{"formula": "Mg₂ZnCuO₄", "sg": "Pm, No. 6", "xc": "PBEsol", "V/N [A^3/atom]": 12.2}
{"formula": "Y2AsPO8", "sg": "I-4m2", "xc": "LDA", "V/N [A^3/atom]": 12.1}
{"formula": "K₃NaIn₄Te₈", "sg": "P422, No. 89", "xc": "PET-OMAD-S (machine-learned potential)", "V/N [A^3/atom]": 32.4}
{"formula": "ordered Cd₀.₅Hg₀.₅S", "sg": "Pmn2₁, No. 31", "xc": "PBE", "V/N [A^3/atom]": 26.5}
{"formula": "Fe₁₂Pt₂SiGe", "sg": "I4/mmm, No. 139", "xc": "PBE", "V/N [A^3/atom]": 12.3}
{"formula": "Hg₃Zn₃TeS₂Se₃", "sg": "P31m, No. 157", "xc": "Stillinger-Weber (force field)", "V/N [A^3/atom]": 25.2}
{"formula": "ordered Zr₀.₅Ti₀.₅Se₂", "sg": "P2/m, No. 10", "xc": "PBE+D3(BJ)", "V/N [A^3/atom]": 22.4, "observed": "volume 23.13 Å³/atom (diffraction)"}
{"formula": "rhombohedral CrCl3", "sg": "R-3", "xc": "rev-vdW-DF2", "V/N [A^3/atom]": 21.8, "observed": "CrCl3 (P3212): volume 22.60 Å³/atom (diffraction)"}